Formula, Symmetry, Case, Theory, Result, measured
SrCa2Sn3Te6, P-3m1, (12-34) surface, r2SCAN+rVV10, γ_surf 0.46 J m-2, -
C1 Mo1 N1 Zr2, "P4/nmm, #129", -, r2SCAN, ΔE_f -1.18 eV per atom, -
SeS3, P21, -, r2SCAN, calculated E_g^dir 2.28 eV, -
B1 Ir2 Sn1, "P-62m, #189", -, r2SCAN, atomic volume 15.0 A^3/atom, -
pyrochlore Hg2Nb2O7, -, -, r2SCAN, modulus of elasticity in shear 75 GPa; modulus of elasticity in tension 195 GPa, -
Ni8PtBe3Si4, Pm-3m, -, r2SCAN, calculated band gap 0.00 eV, -
O13 Y2 Zr5, "R3, #146", -, r2SCAN, K_0 207 GPa, -
F1 Se1 Y1 (0 4 1) surface, "Cmcm, #63", -, r2SCAN, γ_surf 0.53 J m-2, -
Ga8 O27 S1 Ti8, "P1, #1", -, HSE06, atomic volume 12.9 A^3/atom, -
As2 O1 Sr4, "I4/mmm, #139", hydrogen in an interstitial position, "the study of a defect (r2SCAN, against HSE06's band edges)", ΔE_f of the defect at midgap under optimal growth conditions for its formation 1.24 eV, -
BaGeSiO5, P21/c, -, a search for surface states (r2SCAN), calculated extent of occupied surface states into the band gap 0.13 eV, -
La1 Ru4 Th3, "P21/m, #11", -, r2SCAN, crystallographic density D_x 11.44 g cm⁻³; energy above the convex hull of competing phases 31 meV per atom; cohesive energy of the solid 6.30 eV per atom; N(E_F) 0.62 per eV per atom, -
Co3 Sn2 Zn1, "P6/mmm, #191", -, r2SCAN, atomic volume 16.5 A^3/atom, -
Ta3Ga2B4, Immm, -, r2SCAN, ΔE_f -0.55 eV per atom, -
NaCuO2, C2/m, -, r2SCAN+U, atomic volume 11.3 A^3/atom, volume 11.44 Å³/atom (diffraction)
As1 N3 Th3, "P42/mnm, #136", "neutral vacant nitrogen site, in the nitrogen-rich limit", r2SCAN, ΔE_f 3.99 eV, -